* HgO (space group P3221), +3% biaxial strain in the (11-20) plane: BLYP+D3(BJ) volume 17.8 Å³/atom; vs measured: unstrained HgO (Imm2): volume = 16.13 Å³/atom (diffraction)
* La2PtNiB2N2 (space group P-4m2): MS0 density of states within about 0.2 eV of the Fermi level 0.336 states/eV per atom
* Nb3Mn (space group Cmmm): PET-OMat-S (machine-learned potential) shear modulus (Hill average) 41.71 GPa, Young's modulus (Hill average) 115.6 GPa, Poisson's ratio (Hill average) 0.385, longitudinal speed of sound in a polycrystal 5.170 km/s, transverse speed of sound in a polycrystal 2.233 km/s, elastic Debye temperature 294.7 K
* baddeleyite (ZrO2), uniaxially strained by -2.4% along [010]: rigid-ion Morse (force field) volume 11.8 Å³/atom; vs measured: unstrained ZrO2 (P21/c): volume = 11.70 Å³/atom (diffraction)
* TaNbCo4Al6 (space group I4/mmm): DFT (LDA) formation energy -0.55 eV/atom
* L12 CrPt3 (space group Pm-3m), +2.25% biaxial strain in the (110) plane: DFT (r2SCAN) net magnetic moment 0.77 μB/atom; vs measured: unstrained CrPt3 (Cu3Au type, Pm-3m): saturation moment per atom = 0.545 μB (0 K, ordered state)
* Mg2YSbO6 (space group R-3): DFT (PBEsol) static dielectric constant 11.8
* SnSTe (space group P-6m2), constrained to the TiSTe lattice: r²SCAN+rVV10 density of states within about 0.2 eV of the Fermi level 0.365 states/eV per atom
* SrCaPdGa (space group Amm2): PET-OMat-S (machine-learned potential) lowest optical phonon at the zone centre (negative if imaginary) 77.98 cm⁻¹
* Ba2Y2O5 (space group C2/m): DFT (LDA) hole mass (harmonic mean over directions) 1.317 m_e
* NaO3 (space group P2_1), uniaxially strained by +1% along [001]: PET-OMat-S (machine-learned potential) lowest optical phonon at the zone centre (negative if imaginary) 87.16 cm⁻¹
* AgCuF6 (space group P312): SevenNet-l3i5 (machine-learned potential) shear modulus (Hill average) 19.33 GPa, Young's modulus (Hill average) 51.57 GPa, elastic constant C11 69.57 GPa, elastic constant C12 37.06 GPa, elastic constant C13 43.19 GPa, elastic constant C33 85.15 GPa
* LuCu4In (space group F-43m), (001) plane strained biaxially by +3.6%: PET-MAD-S 1.6 (machine-learned potential) volume 15.4 Å³/atom
* AuF2 (space group Cmce), -1% uniaxial strain along [001]: vdW-DF2 density of states within about 0.2 eV of the Fermi level 0.622 states/eV per atom, energy relative to the unstrained cell 0.122 meV/atom, uniaxial stress, positive in tension -0.217 GPa
* Hf6NiSb2 (space group P-62m): HSE12s volume 20.6 Å³/atom
* LaYP2 (space group P4/mmm): DFT (r2SCAN) density of states within about 0.4 eV of the Fermi level 0.105 states/eV per atom, shear modulus (Hill average) 54.31 GPa, Young's modulus (Hill average) 133.3 GPa, highest zone-centre vibration of the computed cell 272.7 cm⁻¹, energy of mixing from LaP and YP in the Fm-3m structure 52.47 meV/atom, Poisson's ratio (Hill average) 0.227
* Au6LiAgZn4 (space group I4/mmm): PET-OMAD-S (machine-learned potential) (remark: doubtful: it relaxed to a cell whose proportions differ from the given one's by over 8%) volume 15.5 Å³/atom
* TiNi4Au (space group F-43m): RPA@r²SCAN formation energy -0.28 eV/atom
* La3YBi4 (space group Cmmm), shear strain of +4.5% between the [100] and [001] directions: DFT (r2SCAN) density of states within about 0.2 eV of the Fermi level 0.089 states/eV per atom, energy relative to the unstrained cell 12.32 meV/atom, shear stress 2.470 GPa
* ScZn4Al (space group F-43m): DFT (LDA) density of states within about 0.2 eV of the Fermi level 0.471 states/eV per atom
* Y2Sc2AlN5 (space group R3m): DFT (PBEsol) (remark: without LO-TO splitting) highest zone-center phonon frequency 640 cm-1
* WCoIrRh (space group I-4m2): PET-OMat-S (machine-learned potential) (remark: without LO-TO splitting) highest zone-center phonon frequency 216 cm-1
* GeN (space group Pnnm): DFT (PBEsol) (remark: doubtful) mean electronic relative permittivity 6.890, long-wavelength refractive index (mean over directions) 2.625
* AgMgRhH6 (space group F-43m): AM05 bulk modulus 77 GPa
* BaSrZn2O2S2 (space group P3m1): hybrid DFT (HSE06) computed smallest direct gap 3.731 eV
* WMo (space group Cmme): hybrid DFT (HSE06) density of states within about 0.2 eV of the Fermi level 0.342 states/eV per atom, mean Fermi velocity 9.747 10⁵ m/s
* zinc blende BeSe (space group F-43m), (110) plane strained biaxially by -0.8%: GFN1-xTB (tight binding) volume 16.8 Å³/atom
* In2PtAg (space group P4/mmm): DFT (r2SCAN) bulk modulus 104 GPa
* hexagonal CdS, uniaxially strained by +1% along [0001]: DFT (PBEsol) lowest optical phonon at the zone centre (negative if imaginary) 42.39 cm⁻¹
* RuB (space group P6_3/mmc): DFT (PBEsol) density of states within about 0.2 eV of the Fermi level 0.248 states/eV per atom, mean Fermi velocity 6.863 10⁵ m/s, shear modulus (Hill average) 219.6 GPa, Young's modulus (Hill average) 539.3 GPa, energy relative to the P-6m2 structure 77.56 meV/atom, Poisson's ratio (Hill average) 0.228
* RbPN2 (space group Fd-3m): DFT (LDA) volume 12.8 Å³/atom
* GaAl2P2Sb (space group I-4m2), (001) plane strained biaxially by +1%: PET-OMat-S (machine-learned potential) energy relative to the unstrained cell 1.467 meV/atom, mean in-plane stress, positive in tension 0.967 GPa